First-principles data

formula & space group & system & theory & volume per atom [Å3/atom] & experiment \\
\hline
MoReTe4 & P-6m2 & at 2 GPa & LDA & 23.1 & - \\
Ga$_{4}$SeS$_{3}$ & P3m1, no. 156 & -2.4% biaxial strain in the (0001) plane & r2SCAN+D3(BJ) & 21.6 & - \\
MgZn$_{3}$O$_{4}$ & Cm, no. 8 & - & MACE-MPA-0 (machine-learned potential) & 12.3 & - \\
ScAl3O6 & R3 & - & PBEsol & 9.2 & - \\
Ge3Si & R3m & -0.75% biaxial strain in the (0001) plane & PET-OMat-S (machine-learned potential) & 22.6 & - \\
AgI & Fm-3m & - & AM05 & 27.4 & AgI (P6mm): volume 34.45 Å³/atom (diffraction) \\
W$_{3}$MoN$_{4}$ & Pmm2, no. 25 & +1.6% biaxial strain in the (100) plane & PBE & 10.6 & - \\
Ga$_{5}$PSb$_{4}$ & P4/mmm, no. 123 & at 1.5 GPa & r²SCAN & 21.2 & - \\
SrMgTe$_{2}$ & P4/mmm, no. 123 & - & PBEsol & 31.7 & - \\
stishovite (SiO$_{2}$) & - & - & optB88-vdW & 7.9 & volume 7.79 Å³/atom (diffraction) \\
MgSn$_{7}$O$_{8}$ & I4mm, no. 107 & - & MACE-MPA-0+D3(BJ) (machine-learned potential) & 17.9 & - \\
hexagonal BN & - & -2.4% biaxial strain in the (0001) plane & LDA & 8.0 & unstrained BN (P63/mmc): volume 9.04 Å³/atom (diffraction) \\
rock salt BaS & - & - & PBEsol & 31.7 & volume 32.58 Å³/atom (diffraction) \\
4H-Ag & P6$_{3}$/mmc, no. 194 & - & SevenNet-l3i5 (machine-learned potential) & 18.1 & volume 18.04 Å³/atom (diffraction) \\
TaNb$_{4}$CN$_{4}$ & P3m1, no. 156 & - & PBE & 11.0 & - \\
InGa$_{3}$As$_{2}$Sb$_{2}$ & Cmm2, no. 35 & +2% biaxial strain in the (001) plane & PBE & 28.9 & - \\
Rb4STe & R-3m & - & r²SCAN & 45.4 & - \\
Ti4Ta2CN & P-3m1 & - & PET-OMat-S (machine-learned potential) & 14.2 & - \\
antiperovskite Ca$_{3}$SbN & - & -2% uniaxial strain along [110] & PBEsol & 21.9 & unstrained Ca3SbN (Pm-3m): volume 22.87 Å³/atom (diffraction) \\
rock-salt CsF & Fm-3m & at 2 GPa & LDA & 23.6 & CsF (Fm-3m) at ambient pressure: volume 27.11 Å³/atom (diffraction) \\
LiIr6P4 & P-6m2 & - & PBE & 14.2 & - \\
SrB$_{2}$VO$_{6}$ & R$\bar{3}$, no. 148 & - & PBE+U & 11.5 & - \\
SnGe$_{9}$Si$_{2}$ & P3m1, no. 156 & +2.4% biaxial strain in the (0001) plane & CHGNet 0.3.0 (machine-learned potential) & 24.5 & - \\
SnGe & Cm & -0.5% biaxial strain in the (001) plane & GFN1-xTB (tight binding) & 20.4 & - \\
β-NaS & P6$_{3}$/mmc, no. 194 & +1% uniaxial strain along [0001] & PBE & 22.8 & unstrained NaS (R-3m): volume 26.23 Å³/atom (diffraction) \\
Sc2YN3 & P-3m1 & -0.5% biaxial strain in the (0001) plane & PBEsol & 12.1 & - \\
Al4P2AsSb & Pmm2 & - & PBEsol & 23.0 & - \\
GeSi$_{2}$ & P3m1, no. 156 & -3% uniaxial strain along [0001] & PW91 & 21.4 & - \\
CoNiAl$_{2}$ & P3m1, no. 156 & - & PBEsol & 12.6 & - \\
Ca2SiN2Cl2 & C2/m & at 2 GPa & r²SCAN & 19.1 & - \\
GaAl$_{2}$N$_{3}$ & Immm, no. 71 & +1.6% uniaxial strain along [100] & PBEsol & 8.8 & - \\
chalcopyrite CuGaTe$_{2}$ & I$\bar{4}$2d, no. 122 & - & PBE+D3(BJ) & 27.1 & - \\